Li₃As in Fm3̄m
functional: WC
volume: 14.2 Å³ per atom
measured: Li3As (P63/mmc): volume 16.27 Å³/atom (diffraction)

Sn₂CSi₅ in P4̄2m
functional: SevenNet-0 (machine-learned potential)
energy of formation: 0.27 eV per atom

Cd₂Pb₄S₃Se₃ in C2/m
functional: MACE-MPA-0 (machine-learned potential)
remark: without LO-TO splitting
top optical phonon: 200 cm⁻¹

CoNiCd2 in P4/mmm
functional: r2SCAN
remark: doubtful
net moment: 0.38 μB per atom

Pb₂GeSn in Pmm2
functional: optB88-vdW
density of states within about 0.2 eV of the Fermi level: 0.275 states/eV per atom

AlMn in P4/mmm, at p = 15 GPa
functional: BEEF-vdW
volume: 11.8 Å³ per atom

CaPbSSe in R3m
functional: PBEsol
density: 5.798 g/cm³
mean distance to the nearest neighbour: 2.903 Å
lattice constant a: 4.152 Å
lattice constant c: 20.62 Å
mean distance from the Ca site to its 6 nearest neighbours: 2.893 Å

ZnHg₂Cd₂S₅ in R3m, (0001)-plane biaxial strain: -0.75%
functional: Stillinger-Weber (force field)
remark: without LO-TO splitting
top optical phonon: 442 cm⁻¹

cubic FeCaO₃
functional: MACE-MPA-0 (machine-learned potential)
volume: 11.5 Å³ per atom

antiperovskite SnSr₃O in Pm3̄m
functional: HSE06
remark: without LO-TO splitting
top optical phonon: 244 cm⁻¹

RuNbZrN₃ in P6₃22
functional: MS-B86bl
density of states within about 0.4 eV of the Fermi level: 0.535 states/eV per atom

P2S3 in Pnma
functional: rVV10
density: 2.483 g/cm³
mean distance to the nearest neighbour: 2.176 Å
lattice constant a: 11.04 Å
lattice constant b: 3.416 Å
lattice constant c: 11.22 Å
mean distance from the P site to its first shell of neighbours: 2.360 Å